r²SCAN gives Al2Cu in I4/mmm, tetragonal ((001)-plane biaxial strain: +2.4%) a density of states within about 0.2 eV of the Fermi energy of 0.354 states/eV per atom, an average Fermi velocity of 11.27 10⁵ m/s, a total energy per atom referenced to zero strain of 8.957 meV atom⁻¹ and an average in-plane stress (tensile positive) of 4.269 GPa.
GGA-PBE gives CuHg3S4 in Pmm2, orthorhombic ((010) plane strained biaxially by +2%, remaining dimensions unchanged) a density of states within about 0.2 eV of the Fermi energy of 0.433 states/eV per atom.
GGA-PBEsol predicts that NScTi3 in Pm-3m, cubic (at p = 1.5 GPa) has a density of states within about 0.2 eV of the Fermi energy of 1.127 states/eV per atom.
PW91 predicts that B2 MnNi in Pm-3m, cubic has a density of states within about 0.2 eV of the Fermi energy of 0.765 states/eV per atom, an average Fermi velocity of 3.476 10⁵ m/s, a spin polarization around the Fermi energy of -65.04 % and a largest atomic spin magnetic moment of 3.439 μ_B.
r²SCAN gives TiMoRu3Co3 in P4mm (at 2 GPa) a density of states within about 0.2 eV of the Fermi energy of 1.077 states/eV per atom.
GGA-PBE predicts that NbRu3Ta2 in P4/mmm, tetragonal ((001)-plane biaxial strain: -2%) has a density of states within about 0.2 eV of the Fermi energy of 0.847 states/eV per atom, a total energy per atom referenced to zero strain of 14.46 meV atom⁻¹ and an average in-plane stress (tensile positive) of -6.505 GPa.
GGA-PBE gives a two-dimensional crystal of S3SeSnTa a density of states within about 0.2 eV of the Fermi energy of 0.376 states/eV per atom.
GGA-PBEsol predicts that ordered Ta0.5Nb0.5Si in R-3m, rhombohedral (at p = 12 GPa) has a density of states within about 0.2 eV of the Fermi energy of 0.608 states/eV per atom and an average Fermi velocity of 5.237 10⁵ m/s.
AM05 predicts that Pb2S4Se2Ti in P-3m1, trigonal (same cell size and shape as TiSn2S4Se2) has a density of states within about 0.2 eV of the Fermi energy of 0.443 states/eV per atom.
LAK predicts that BiInPd4Y4 in P4/m, tetragonal has a density of states within about 0.2 eV of the Fermi energy of 0.580 states/eV per atom.
DFT-LDA gives Co4Fe5Pd in P4/mmm, tetragonal ((001)-plane biaxial strain: +0.5%) a density of states within about 0.2 eV of the Fermi energy of 0.812 states/eV per atom, a spin polarization around the Fermi energy of -65.30 % and a largest atomic spin magnetic moment of 2.795 μ_B.
GGA-PBEsol gives CMoNNb in C2, monoclinic ((001)-plane biaxial strain: -2%) a density of states within about 0.2 eV of the Fermi energy of 0.170 states/eV per atom, a total energy per atom referenced to zero strain of 20.19 meV atom⁻¹ and an average in-plane stress (tensile positive) of -15.80 GPa.
GGA-PBE predicts that AgNa in Fd-3m, cubic has a density of states within about 0.2 eV of the Fermi energy of 0.301 states/eV per atom, an average Fermi velocity of 9.091 10⁵ m/s, a direction-averaged ω_p of 5.840 eV and a directionally averaged resistivity–mean free path product of 14.43 10⁻¹⁶ Ω m².
MS2 gives AuGa2 in Fm-3m a density of states within about 0.2 eV of the Fermi energy of 0.292 states/eV per atom and an average Fermi velocity of 11.48 10⁵ m/s.
r²SCAN predicts that C2Co6LiTi in P4/mmm, tetragonal has a density of states within about 0.2 eV of the Fermi energy of 0.440 states/eV per atom, a spin polarization around the Fermi energy of -11.36 % and a largest atomic spin magnetic moment of 1.605 μ_B.
WC predicts that Fe2Ni3Pt2 in I4/mmm, tetragonal has a density of states within about 0.2 eV of the Fermi energy of 1.270 states/eV per atom, a spin polarization around the Fermi energy of -64.79 % and a largest atomic spin magnetic moment of 2.800 μ_B.
GGA-PBEsol predicts that rock-salt CrN in Fm-3m (remark: not the ground state) has a density of states within about 0.2 eV of the Fermi energy of 1.168 states/eV per atom, an average Fermi velocity of 2.490 10⁵ m/s, a spin polarization around the Fermi energy of 56.08 %, a G_Hill of 98.54 GPa, an isotropic Young's modulus in the Voigt–Reuss–Hill (VRH) scheme of 255.8 GPa and an elastic constant C11 of 442.1 GPa. In the lab, CrN (Fm-3m) shows a Young's modulus of 400 GPa (298 K). In the lab, CrN (Fm-3m) shows a C11 of 540 GPa (film, X-ray diffraction strain analysis of a polycrystalline coating).
AM05 gives MnPd2Pt2Ru3 in Pmmm, orthorhombic (same cell size and shape as MnFe3Pt2Pd2) a density of states within about 0.2 eV of the Fermi energy of 1.148 states/eV per atom, a spin polarization around the Fermi energy of 15.67 % and a largest atomic spin magnetic moment of 1.859 μ_B.
GGA-PBE predicts that WMoN2 in Pmm2 (+0.75% uniaxial strain along [100]) has a density of states within about 0.2 eV of the Fermi energy of 0.538 states/eV per atom, an average Fermi velocity of 5.306 10⁵ m/s, a total energy per atom referenced to zero strain of 0.916 meV atom⁻¹ and a stress along the uniaxial loading direction (positive for tension) of 3.840 GPa.
GGA-PBE predicts that GeN4Si2Zn in I-4, tetragonal has a density of states within about 0.2 eV of the Fermi energy of 0.075 states/eV per atom.
GGA-PBEsol predicts that GeSiWZr in Pmm2, orthorhombic has a density of states within about 0.2 eV of the Fermi energy of 0.539 states/eV per atom.
GGA-PBEsol predicts that rutile O2Pt has a density of states within about 0.2 eV of the Fermi energy of 0.513 states/eV per atom.
r²SCAN predicts that CuNi in P4/nmm, tetragonal has a density of states within about 0.2 eV of the Fermi energy of 0.773 states/eV per atom, an average Fermi velocity of 3.462 10⁵ m/s, a spin polarization around the Fermi energy of -62.42 % and a largest atomic spin magnetic moment of 0.681 μ_B.
DFT-LDA predicts that γ-N3Nb4 ((001)-plane biaxial strain: +2%) has a density of states within about 0.2 eV of the Fermi energy of 0.422 states/eV per atom.
GGA-PBEsol predicts that CuGaTe2 in I41/amd has a density of states within about 0.2 eV of the Fermi energy of 0.519 states/eV per atom, a G_Hill of 32.86 GPa, an isotropic Young's modulus in the Voigt–Reuss–Hill (VRH) scheme of 85.30 GPa, a structural energy difference relative to the I-42d form of 152.0 meV atom⁻¹, a Poisson's ratio ν_H in the Hill approximation of 0.298 and a longitudinal sound velocity v_l (polycrystalline) of 3.935 km/s. Measurements on CuGaTe2 (I-42d) find a longitudinal speed of sound of 3.985 km/s (polycrystal, ultrasonic pulse-echo). Measurements on CuGaTe2 (chalcopyrite, I-42d) find a Young's modulus of 60.4 GPa (ultrasound).
GGA-PBE predicts that Ti2TaNbN4 in P2/m (at 8 GPa) has a density of states within about 0.2 eV of the Fermi energy of 0.425 states/eV per atom.
GGA-PBEsol predicts that La2NiO6V in P4/mmm, tetragonal has a density of states within about 0.2 eV of the Fermi energy of 0.343 states/eV per atom, a spin polarization around the Fermi energy of 51.09 % and a largest atomic spin magnetic moment of 1.254 μ_B.
r²SCAN predicts that HfTiNbRuN4 in P2/m has a density of states within about 0.2 eV of the Fermi energy of 0.701 states/eV per atom.
rev-vdW-DF2 predicts that Ga2Ge2Te5 in P-3m1, trigonal ((0001)-plane biaxial strain: +0.8%) (remark: doubtful) has a density of states within about 0.2 eV of the Fermi energy of 0.392 states/eV per atom and a total energy per atom referenced to zero strain of 0.893 meV atom⁻¹.
PBE+D3(BJ) predicts that In2SbBr in P-6m2 (at 1.5 GPa) has a density of states within about 0.2 eV of the Fermi energy of 0.329 states/eV per atom.
r²SCAN gives CSi in Pmm2, orthorhombic a density of states within about 0.2 eV of the Fermi energy of 0.138 states/eV per atom.
GGA-PBEsol predicts that CV4 in Pm-3m, cubic has a density of states within about 0.2 eV of the Fermi energy of 1.208 states/eV per atom.